First-principles data

Task: estimate the PBEsol result for a Ru atom occupying a Mn lattice site (Ru_Mn) in MnSn2 (manganese distannide) (space group I4/mcm) (25% Ru).
Answer: cell length a 6.519 angstrom, unit-cell parameter c 5.365 angstrom, average bond length at the dopant site (10 nearest neighbors) 2.778 angstrom and change in average atomic volume 1.266 %

Task: estimate the r2SCAN result for TiZrCN (space group R3m).
Answer: cell length a 3.170 angstrom and unit-cell parameter c 15.49 angstrom

Q: What does r2SCAN give for an As atom occupying a S lattice site (As_S) (3-fold site) in HfSnS2Se2 (space group C2) (1 in 8)?
A: The cell length a is 13.02 angstrom, the unit cell dimension b is 7.616 angstrom, the unit-cell parameter c is 7.405 angstrom, the average bond length at the dopant site (3 nearest neighbors) is 2.687 angstrom and the change in average atomic volume is 2.799 %.

Q: What does r2SCAN give for a Nb atom occupying an Al lattice site (Nb_Al) in cobalt aluminum silicide Co2AlSi2 (space group P-3m1) (1 in 6)?
A: The cell length a is 3.925 angstrom, the unit-cell parameter c is 4.599 angstrom, the average bond length at the dopant site (6 nearest neighbors) is 2.401 angstrom and the change in average atomic volume is 1.967 %.

Task: estimate the r2SCAN result for LaPt6Ga4 intermetallic (space group P-6m2).
Answer: cell length a 7.311 angstrom and unit-cell parameter c 3.980 angstrom

Task: estimate the r2SCAN result for Cl substituting for N (site 3 of 3) in TaNbCN (space group P3m1) (1 in 12).
Answer: cell length a 3.037 angstrom, unit-cell parameter c 16.68 angstrom, average bond length at the dopant site (6 nearest neighbors) 2.405 angstrom and change in average atomic volume 2.091 %

Task: estimate the r2SCAN result for an As atom occupying a Sn lattice site (As_Sn) in Ti2NbSn intermetallic (space group Fm-3m) (1 in 8).
Answer: cell length a 6.544 angstrom, average bond length at the dopant site (8 nearest neighbors) 2.774 angstrom and change in average atomic volume -1.381 %

Task: estimate the r2SCAN result for the barium rhodium antimonide BaRh2Sb (space group R-3m).
Answer: cell length a 4.513 angstrom and unit-cell parameter c 16.83 angstrom

Task: estimate the PBEsol result for a Hf atom occupying a Zr lattice site (Hf_Zr) in zirconium iron silicide Zr2Fe3Si (space group P6_3/mmc) (25% Hf).
Answer: cell length a 4.917 angstrom, unit-cell parameter c 7.905 angstrom, average bond length at the dopant site (16 nearest neighbors) 2.894 angstrom and change in average atomic volume -0.460 %

Q: What does r2SCAN give for the titanium oxide Ti6O (space group C2/m)?
A: The cell length a is 5.102 angstrom, the unit cell dimension b is 8.837 angstrom and the unit-cell parameter c is 4.729 angstrom.

Q: What does r2SCAN give for InAl5As4Sb2 (space group P3m1)?
A: The cell length a is 4.160 angstrom and the unit-cell parameter c is 20.68 angstrom.

Q: What does r2SCAN give for C substituting for N (next to 3 Ga and 3 Y) in Y2Sc2GaN5 (space group R3m) (1 in 15)?
A: The cell length a is 3.298 angstrom, the unit-cell parameter c is 39.38 angstrom, the average bond length at the dopant site (6 nearest neighbors) is 2.339 angstrom and the change in average atomic volume is 0.874 %.

Q: What does r2SCAN give for a P atom occupying a Se lattice site (P_Se) (site 2 of 2) in Pb3S2Se (space group Cm) (1 in 6)?
A: The cell length a is 16.79 angstrom, the unit cell dimension b is 4.145 angstrom, the unit-cell parameter c is 10.44 angstrom, the average bond length at the dopant site (6 nearest neighbors) is 2.955 angstrom and the change in average atomic volume is -2.411 %.

Task: estimate the r²SCAN+D3(BJ) result for Sb substituting for Te in VTeSe4 (space group C2/m) (1 in 6).
Answer: cell length a 12.26 angstrom, unit cell dimension b 3.652 angstrom, unit-cell parameter c 6.637 angstrom, average bond length at the dopant site (6 nearest neighbors) 2.692 angstrom and change in average atomic volume -0.207 %

Q: What does HSE06 give for an In atom occupying a Cu lattice site (In_Cu) in CuPN2 (space group I-42d) (12.5% In)?
A: The cell length a is 4.615 angstrom, the unit-cell parameter c is 7.562 angstrom, the average bond length at the dopant site (4 nearest neighbors) is 2.372 angstrom and the change in average atomic volume is 5.188 %.

Task: estimate the PBEsol result for a (100)-oriented film of hafnium tantalum silicide HfTaSi (about 11 Å thick (on the ordered crystal's own axes)).
Answer: cell length a 3.781 angstrom, unit cell dimension b 7.303 angstrom, average nearest-neighbour interatomic distance 2.681 angstrom and thickness t measured between outermost atomic centres 9.568 angstrom

Q: What does r2SCAN give for ordered GaP0.125As0.875 (space group R3)?
A: The cell length a is 9.792 angstrom and the unit-cell parameter c is 12.01 angstrom.

Task: estimate the r2SCAN result for BaPd3Ga4 intermetallic (space group P4/mmm).
Answer: cell length a 4.391 angstrom and unit-cell parameter c 8.290 angstrom

Task: estimate the r2SCAN result for a Cu atom occupying a Co lattice site (Cu_Co) in Mo2Rh3Co3 intermetallic (space group P-6m2) (1 in 9).
Answer: cell length a 5.327 angstrom, unit-cell parameter c 4.253 angstrom, average bond length at the dopant site (12 nearest neighbors) 2.658 angstrom and change in average atomic volume 0.551 %

Q: What does r²SCAN+D3(BJ) give for Zr3TiSeTe7 (space group P3m1)?
A: The cell length a is 3.903 angstrom and the unit-cell parameter c is 26.43 angstrom.

Task: estimate the r2SCAN result for a Mo atom occupying an Al lattice site (Mo_Al) (next to 6 Al and 6 Co) in Co2Al5 intermetallic (space group P6_3/mmc) (1 in 20).
Answer: cell length a 7.638 angstrom, unit-cell parameter c 7.555 angstrom, average bond length at the dopant site (12 nearest neighbors) 2.584 angstrom and change in average atomic volume 1.125 %

Q: What does PBEsol give for a S atom occupying an O lattice site (S_O) (site 2 of 4) in UI2O8 (space group P2_1/c) (1 in 32)?
A: The cell length a is 4.154 angstrom, the unit cell dimension b is 15.99 angstrom, the unit-cell parameter c is 5.883 angstrom, the mean shortest interatomic distance from the doping site is 2.324 angstrom and the change in average atomic volume is 2.368 %.

Q: What does r2SCAN give for a Hg atom occupying an Al lattice site (Hg_Al) (site 1 of 2) in TiNbAl2 intermetallic (space group I-4m2) (1 in 18)?
A: The cell length a is 3.880 angstrom, the unit-cell parameter c is 8.805 angstrom, the average bond length at the dopant site (12 nearest neighbors) is 2.910 angstrom and the change in average atomic volume is 0.745 %.

Q: What does r2SCAN give for Cd4SSe3 (space group Amm2)?
A: The cell length a is 4.295 angstrom, the unit cell dimension b is 8.593 angstrom, the unit-cell parameter c is 12.14 angstrom, the volumetric mass density is 5.324 g/cm³, the average nearest-neighbour interatomic distance is 2.604 angstrom and the average distance d_avg from Cd to the 4 nearest atoms is 2.631 angstrom.

Task: estimate the PBEsol result for Zn substituting for Mn (site 3 of 3) in Mn7Fe9 (space group Pm-3m) (1 in 14).
Answer: cell length a 5.555 angstrom, average bond length at the dopant site (8 nearest neighbors) 2.457 angstrom and change in average atomic volume 0.303 %

Q: What does HSE06 give for monazite-type lanthanum arsenate?
A: The cell length a is 6.781 angstrom, the unit cell dimension b is 7.236 angstrom and the unit-cell parameter c is 8.428 angstrom.
Measurements on it find b = 7.21 Å (X-ray diffraction, on the paper's own axes).

Task: estimate the PBEsol result for Au substituting for Ni (site 2 of 4) in MnFe6Ni7 (space group P4/mmm) (14.3% Au).
Answer: cell length a 2.528 angstrom, unit-cell parameter c 24.93 angstrom, average bond length at the dopant site (12 nearest neighbors) 2.689 angstrom and change in average atomic volume 6.489 %

Task: estimate the r2SCAN result for ZrGeSi2O8 (space group Pm).
Answer: cell length a 4.385 angstrom, unit cell dimension b 2.871 angstrom, unit-cell parameter c 8.957 angstrom, volumetric mass density 5.125 g/cm³, average nearest-neighbour interatomic distance 1.835 angstrom and average distance d_avg from Zr to the 6 nearest atoms 2.059 angstrom

Q: What does r2SCAN give for ordered In0.75Ga0.25N (space group R-3m)?
A: The cell length a is 3.222 angstrom, the unit-cell parameter c is 31.65 angstrom, the volumetric mass density is 8.232 g/cm³, the average nearest-neighbour interatomic distance is 2.263 angstrom and the minimum interatomic distance is 2.193 angstrom.

Task: estimate the r2SCAN result for a Nb atom occupying a Zn lattice site (Nb_Zn) in chalcopyrite zinc silicon arsenide (10% Nb).
Answer: cell length a 5.632 angstrom, unit-cell parameter c 10.94 angstrom, average bond length at the dopant site (4 nearest neighbors) 2.515 angstrom and change in average atomic volume 1.049 %

Q: What does r2SCAN give for D022 vanadium trialuminide (space group I4/mmm)?
A: The cell length a is 3.742 angstrom, the unit-cell parameter c is 8.235 angstrom, the volumetric mass density is 3.798 g/cm³, the average nearest-neighbour interatomic distance is 2.646 angstrom and the average distance d_avg from Al to the 12 nearest atoms is 2.737 angstrom.
When it is measured, a = 3.777, c = 8.324 Å (powder X-ray diffraction).

Q: What does rVV10 give for a Sb atom occupying a Te lattice site (Sb_Te) (site 1 of 3) in ordered In2S0.5SeTe1.5 (space group Cm) (1 in 9)?
A: The cell length a is 7.249 angstrom, the unit cell dimension b is 4.077 angstrom, the unit-cell parameter c is 19.99 angstrom, the average bond length at the dopant site (6 nearest neighbors) is 3.142 angstrom and the change in average atomic volume is -2.142 %.